MgHfPd (space group P4/nmm), compare: mixture; DFT (PBEsol); PBEsol equilibrium volume 18.11 Å3/atom; E_f (PBEsol) -0.532 eV atom⁻¹
HfZrIr2 (space group Cmcm); r2SCAN meta-GGA; G-modulus 75 GPa; elastic modulus 201 GPa
CaGaGeH (space group P3m1); HSE06 with spin-orbit coupling where it matters, over all directions; electron band mass 0.27 mₑ
PdAg7 (space group Fm-3m); r2SCAN, with independent particles; film extinction coefficient at 193 nm 1.25; refractive index n of the film at 193 nm 1.13; thickness giving an optical density (OD) of 3 at a wavelength of 193 nm 89 nm
Fe3Sn4 (space group C2/m); r2SCAN meta-GGA; cell volume per atom 19.1 Å3/atom
hexagonal cadmium selenide; r2SCAN meta-GGA; cell volume per atom 28.9 Å3/atom [lab value: volume = 28.05 Å³/atom (diffraction)]
Ag2InGaTe4 (space group I-4); r2SCAN+rVV10; maximum M2 (longitudinal acoustic mode) 95.04 10⁻¹⁵ s³/kg; maximum n⁷p²/(ρv) for Brillouin scattering 264 10⁻⁹ m² s/kg; pressure dependence of the mean index of refraction d⟨n⟩/dP -12.28 10⁻³ per GPa; highest photoelastic stress coefficient 68.64 per TPa
BaPd2Zn2 (space group Fddd); r2SCAN meta-GGA; ρ_calc 7.13 g/cm³; energy relative to competing phases 34 meV/atom; atomisation energy per atom 3.19 eV atom⁻¹; electronic DOS g(EF) 0.39 per eV per atom
TiVB3 (space group Cmcm), (111) surface; r2SCAN meta-GGA; E_vac − EF 4.41 eV
YbCuAs2 (space group P4/nmm); r2SCAN meta-GGA; ρ_calc 8.68 g/cm³; energy relative to competing phases -24 meV/atom; atomisation energy per atom 3.70 eV atom⁻¹; electronic DOS g(EF) 0.79 per eV per atom
ordered Hf0.25Ti0.75O2 (space group P-1); r2SCAN meta-GGA; cell volume per atom 10.2 Å3/atom
Rb2GeS3 (space group C2/m); a photodiode's simulation (drift-diffusion, with HSE06's gap and AMSET on r2SCAN's bands); PD bandwidth 0.12 GHz; bandwidth-efficiency product 0.00 GHz; saturation current density J_sat 22.3 A/cm²; quantum efficiency under 355 nm illumination 0.00 %
lanthanum stannate (La2Sn2O7) (space group Fd-3m), temperature: 300, grain: 20, mass of: La, mass: 175.0; Boltzmann equation in PET-MAD, on a structure that the potential relaxed and DFT didn't, with La's mass set to 175; average lattice thermal conductivity at 300 K for a grain size of 20 nm (BTE, machine-learning potential, atomic mass of one element changed) 2.35 W m⁻¹ K⁻¹
(010) Ru5Rh3 surface (space group Pmm2); r2SCAN+rVV10; surface energy per unit area 3.03 J/m²
(100) ordered Mg0.2Hg0.8Te surface (space group I-4); r2SCAN meta-GGA; ionization potential (IP) 5.19 eV
ScIn3S6 (space group I41/amd), temperature: 900, bands: hse06, carriers: holes, doping: 19; derived from AMSET without the carriers' screening of phonons (r2SCAN's bands fitted to HSE06's, with spin-orbit coupling), and from the phonons' Boltzmann equation (r2SCAN); figure of merit zT at 900 K and optimal hole doping, with κl scaled from its 300 K value 0.388